Computed values

Na20Ag4Ge7RuSe28 (space group P1, triclinic)
functional: HSEsol
magnetic moment: 0.00 μB per atom

Cu2C3S3 (space group P-1, triclinic)
functional: r2SCAN
bulk modulus B0: 62 GPa

Fe3Se4 (space group C2/m), (101) surface
functional: r2SCAN
surface formation energy: 0.05 J/m²

RbZr2S4 (space group P21/m, monoclinic), (1 2 -2) facet
functional: r2SCAN
work function: 3.51 eV

TlBiO3 (space group Pcca), (010) surface
functional: r2SCAN+rVV10
IP: 4.34 eV

LaRe3O12 (space group P63/m)
functional: r2SCAN+rVV10
magnetic moment: 0.00 μB per atom

Ba2PdHfO6 (space group Fm-3m, cubic)
functional: r2SCAN+rVV10
calculated energy band gap: 1.57 eV

ScRh3Ge2 (space group Imma, orthorhombic), helium interstitial
functional: r2SCAN
single-atom helium binding energy in the host: -1.30 eV
V(host + one He atom) − V(host): 3.5 Å^3
change in total magnetic moment of the cell on adding one He atom: 0.00 μ_B

GaOF (space group Pnma, orthorhombic)
functional: r2SCAN+rVV10
density: 5.17 g/cm3
decomposition energy ΔEd (compound minus competing phases): 27 meV per atom
atomization energy per atom: 4.73 eV per atom

Lu2ReRu3 (space group P63/mmc, hexagonal), (10-10) facet
functional: r2SCAN
surface formation energy: 2.20 J/m²

Ta8InBi (space group I4mm)
functional: r2SCAN+rVV10
volume: 19.9 Å³/atom

Ta12HgGa3SnC8 (space group P3m1, trigonal)
functional: r2SCAN
volume: 13.8 Å³/atom

LiY2CuSe4 (space group P2/m, monoclinic)
functional: r2SCAN
elastic shear modulus: 28 GPa
Young's modulus: 70 GPa

Pb2ScNbO6 (space group R3), K on Pb's site
functional: the study of a defect (r2SCAN, against HSE06's band edges)
mid-gap defect formation energy in the most favourable chemical-potential limit: -0.27 eV

TiNbAl2 (space group I4/mmm, tetragonal), (1 0 1) facet
functional: r2SCAN
surface formation energy: 2.25 J/m²

TaSbO4F2 (space group P32, trigonal)
functional: HSE06
calculated minimum vertical gap between the valence and conduction bands: 5.17 eV

Hf9C6As4 (space group P-3m1, trigonal)
functional: PBEsol
density: 11.75 g/cm3
decomposition energy ΔEd (compound minus competing phases): 65 meV per atom
density of states at the Fermi level: 0.39 per eV per atom

LiSc3Pd2 (space group Fd-3m, cubic)
functional: r2SCAN
volume: 18.3 Å³/atom

Os2WAl (space group Fm-3m), (111) surface
functional: r2SCAN+rVV10
work function: 4.95 eV

(As2H4)(H2S)6(As4S4)4 (space group P1, triclinic)
functional: r2SCAN
ε∞ (r2SCAN): 4.80

BaAuSb (space group P63/mmc, hexagonal)
functional: r2SCAN+rVV10
volume: 30.6 Å³/atom
observed: volume = 30.23 Å³/atom (diffraction)

Ni5PtZn2 (space group I4/mmm), (100) surface
functional: r2SCAN
surface formation energy: 1.96 J/m²

Zr5TlB8Bi (space group P-6m2, hexagonal)
functional: r2SCAN+rVV10
elongation of the Wulff shape: 1
flatness of the equilibrium crystal shape: 7.31
percentage area of the main crystallographic form in the equilibrium habit: 77 %
weighted surface energy of the Wulff shape: 0.82 J/m²

Al7Sb2Te8 (space group C2, monoclinic)
functional: an optimally tuned hybrid (PBE-based, with a spin-orbit correction)
calculated energy difference ΔEg between the smallest direct and fundamental band gaps using the optimally tuned (OT) hybrid: 0.00 eV